Calculated properties

According to PBE, TaSbO5 in I4mm (at 6 GPa) has a volume per atom of 17.9 Å3/atom.
According to r2SCAN, Cd8Se3Te5 in Pm (-1.2% uniaxial strain along [010]) has a volume per atom of 32.7 Å3/atom.
According to PBE, hexagonal NbMoN2 in No. 194 has a volume per atom of 10.4 Å3/atom.
At the r2SCAN level, trigonal LaLuO3 in No. 156 shows a volume per atom of 14.6 Å3/atom.
According to PBEsol, trigonal MgCdZn2O4 in No. 156 (under biaxial strain of -1% in the (11-20) plane) has a volume per atom of 12.8 Å3/atom.
At the PBE level, SrCuOS in Pmmm shows a volume per atom of 18.5 Å3/atom.
In experiments on SnO2 (P42/mnm), the volume is 11.91 Å³/atom (diffraction). At the LDA level, hexagonal SnO2 in No. 180 shows a volume per atom of 21.8 Å3/atom.
According to PBE, rhombohedral CdGeN2 in No. 160 (under biaxial strain of +2% in the (0001) plane) has a volume per atom of 14.5 Å3/atom.
At the MACE-MPA-0 (machine-learned potential) level, CdZnS2 in P3m1 (+1% biaxial strain in the (10-10) plane) shows a volume per atom of 23.4 Å3/atom.
At the SevenNet-l3i5+D3(BJ) (machine-learned potential) level, Sr2ScTaO6 in P4/mmm shows a volume per atom of 13.4 Å3/atom.
According to LDA, RbMgF3 in Pm-3m has a volume per atom of 12.6 Å3/atom.
At the r2SCAN level, monoclinic LuYTa2O8 in No. 5 shows a volume per atom of 12.0 Å3/atom.
According to LDA, orthorhombic WMoN2 in No. 25 (-1.5% uniaxial deformation along [100]) has a volume per atom of 9.8 Å3/atom.
As measured, unstrained In2Te5 (C2/c) has a volume of 35.19 Å³/atom (diffraction). At the PBEsol level, tetragonal In2Te5 in No. 87 (+2.25% uniaxial deformation along [001]) shows a volume per atom of 33.7 Å3/atom.
Experimentally, Sn (I41/amd) has a volume of 27.06 Å³/atom (298 K, diffraction). At the MACE-MPA-0 (machine-learned potential) level, cubic Sn in No. 221 shows a volume per atom of 29.2 Å3/atom.
At the r2SCAN level, tetragonal Ag2InTaO5 in No. 99 (under an applied pressure of 15 GPa) shows a volume per atom of 12.8 Å3/atom.